According to BEEF-vdW, barium manganese fluoride (space group Cmc2<sub>1</sub>) has a formation energy per atom of -3.35 eV/atom.

At the HSE06, corrected for spin-orbit coupling level, alpha-tin monosulfide shows a calculated smallest direct band-gap energy E<sub>g</sub>,dir of 1.63 eV. In experiments on SnS (Pnma), the smallest direct gap is 1.3 eV (orthorhombic).

At the optB86b-vdW level, rock-salt rubidium hydride shows a unit-cell edge length a of 5.946 Å. In the lab, it shows a = 6.026 Å (298 K, diffraction).

At the r2SCAN+D3 level, NaSb (space group P2<sub>1</sub>/c) shows a unit-cell edge length a of 6.694 Å, a b lattice parameter of 6.275 Å, a unit cell dimension c of 12.304 Å and a beta of 117.04 deg. In experiments on it, a = 6.8, b = 6.34, c = 12.48 Å (experimental cell quoted from Crystal Structures 1, on the paper's own axes).

At the GGA-PBEsol level, Nd10OSe14 (space group I41/acd) shows a formation energy per atom of -2.02 eV/atom.

According to AM05, ZB indium arsenide has a v<sub>L</sub> of 4.02 km s⁻¹, a shear wave velocity of 2.22 km s⁻¹ and a characteristic Debye temperature Θ of 239 K. When it is measured, the longitudinal speed of sound is 4.28 km/s, the transverse speed of sound is 2.35 km/s and the Debye temperature is 249 K (sphalerite, 0 K).

According to GGA-PBEsol, manganese orthosilicate olivine has a v<sub>L</sub> of 6.56 km s⁻¹, a shear wave velocity of 3.17 km s⁻¹ and a characteristic Debye temperature Θ of 469 K. Measurements on it find a longitudinal speed of sound of 6.988 km/s (olivine, single crystal, 298 K, Hill average of single-crystal constants, resonance), a transverse speed of sound of 3.636 km/s (olivine, single crystal, 298 K, Hill average of single-crystal constants, resonance) and a Debye temperature of 535 K (300 K, from elastic constants).

At the HSE level, lithium zinc nitride (space group F-43m) shows a unit-cell edge length a of 4.867 Å. When LiZnN (F-43m) is measured, a = 4.9 Å.